When Sn2VO4 (P42/mbc) is calculated with r²SCAN+U+rVV10, the maximum local moment m_max is 0.86 μ_B, the volume magnetization μ0M is 0.00 T and the energy gain of the FM state over the most stable alternative spin configuration is -9.3 meV per magnetic atom.
When KCu2Cl4F (P21/m) is calculated with r²SCAN, the mean atomic volume is 21 Å³/atom.
We ran r²SCAN+U on NFO (NiFe2O4) (Ima2) and found that its mass density is 5.29 g/cc. As measured, NiFe2O4 (spinel, Fd-3m) has a density of 5.38 g/cm³ (X-ray density).
When Ga8PbAs6Te (F-43m) is calculated with r²SCAN, the magnetic moment per atom is 0.0 μB/atom.
We ran r²SCAN on HfZr4C4 (P63/mmc) and found that its theoretical band-gap energy is 0.0 eV.
We ran r²SCAN on Sr3RhO5 (Pnma) and found that its maximum local moment m_max is 0.52 μ_B, its volume magnetization μ0M is 0.00 T and its energy gain of the FM state over the most stable alternative spin configuration is -8 meV per magnetic atom.
When Ge2TaSe4 (C2/m) is calculated with r²SCAN+rVV10, the mass density is 6.67 g/cc, the decomposition energy (negative if stable) is 29 meV/atom, the E_coh per atom is 4.41 eV per atom and the DOS(EF) is 0.24 per eV per atom.
When Rb4K2CdP2Te (R-3m) is calculated with HSE06, on r²SCAN's cells, the HSE06 band gap pressure coefficient is 146 meV per GPa and the volume deformation potential aV of the HSE06 gap is -2.19 eV.
We ran r²SCAN on BeB2C2 (Pnnm) and found that its mean atomic volume is 6 Å³/atom.
When TiMn3RuP4 (C2/m) is calculated with r²SCAN+rVV10, the maximum local moment m_max is 3.50 μ_B, the volume magnetization μ0M is 0.00 T, the magnitude of the spin polarization at the Fermi level is 0.00 % and the energy gain of the FM state over the most stable alternative spin configuration is -65 meV per magnetic atom.
We ran r²SCAN+rVV10 on PtTi2Te4 (Cm) (remark: the magnetic order is undecided) and found that its magnetic moment per atom is 0.0 μB/atom.
We ran r²SCAN on CsK6NaGe6Si2 (Pa-3) and found that its mass density is 2.78 g/cc, its decomposition energy (negative if stable) is -11 meV/atom and its E_coh per atom is 2.74 eV per atom.
When OsIrB2 (P-6m2) is calculated with r²SCAN, the ΔEf is -0.2 eV per atom.
When Sc2TaS5 (P-1) is calculated with r²SCAN+rVV10, the mean atomic volume is 21 Å³/atom.
When Fe3VSeS3 (Cc) is calculated with r²SCAN+D4, the ΔEf is -0.7 eV per atom.
When the (10-13) surface of Ca3Si4 (P63/m) is calculated with r²SCAN (remark: may be polar), the surface energy σ is 1.0 J m⁻².
When ScRu3Ge (Fm-3m) is calculated with r²SCAN, the maximum local moment m_max is 1.17 μ_B, the volume magnetization μ0M is 0.05 T, the magnitude of the spin polarization at the Fermi level is 15 % and the energy gain of the FM state over the most stable alternative spin configuration is 13 meV per magnetic atom.
When BaFe2GeSe6 (I222) is calculated with r²SCAN, the ΔEf is -0.8 eV per atom.
We ran r²SCAN on NaFeSe2 (Fddd) and found that its maximum local moment m_max is 3.49 μ_B, its volume magnetization μ0M is 0.00 T and its energy gain of the FM state over the most stable alternative spin configuration is -333 meV per magnetic atom.
We ran G0W0@HSE06 with spin-orbit coupling on InSn2Sb (I-42d) and found that its signed inversion gap at the G0W0 level (negative when bands are inverted) is -0.52 eV, its energy margin of the topological classification (G0W0) is 0.03 eV and its lasting inversion energy E_inv at the G_0W_0 level is 0.00 eV.
When TiRuS3 (C2/m) is calculated with r²SCAN+rVV10, the ΔEf is -1.0 eV per atom.
We ran r²SCAN on CuNiF8 (C2) and found that its magnetic moment per atom is 0.1 μB/atom.
When VCu (P4/nmm) is calculated with r²SCAN, the mean atomic volume is 13 Å³/atom.
We ran r²SCAN on Au3IrOF4 (P21) and found that its mass density is 10.20 g/cc, its E_coh per atom is 3.58 eV per atom and its DOS(EF) is 0.08 per eV per atom.
We ran HSE on HgW3O9 (P63cm) and found that its mean atomic volume is 14 Å³/atom.
We ran r²SCAN+U on Ru2VO6 (P42/mnm) and found that its mean atomic volume is 10 Å³/atom.
When Ta2W2O9 (C2/m) is calculated with r²SCAN+U, the incompressibility is 202 GPa.
We ran r²SCAN on Sr3ScInSb4 (C2/m) and found that its mass density is 5.01 g/cc, its decomposition energy (negative if stable) is 86 meV/atom and its E_coh per atom is 3.44 eV per atom.
We ran r²SCAN on Mn5Ir3 (Cmmm) and found that its mass density is 12.80 g/cc, its decomposition energy (negative if stable) is 5 meV/atom, its E_coh per atom is 5.10 eV per atom and its DOS(EF) is 0.43 per eV per atom.
When Ti4Mn2InSn(101) (P-4m2) is calculated with r²SCAN, the surface energy σ is 1.8 J m⁻².
We ran r²SCAN+U on NiPdF4 (P4/mmm) and found that its mass density is 5.28 g/cc and its decomposition energy (negative if stable) is 222 meV/atom.
We ran r²SCAN on Li2Pd (Fm-3m) and found that its mean atomic volume is 18 Å³/atom. In the lab, Li2Pd (P6/mmm) shows a volume of 14.02 Å³/atom (diffraction).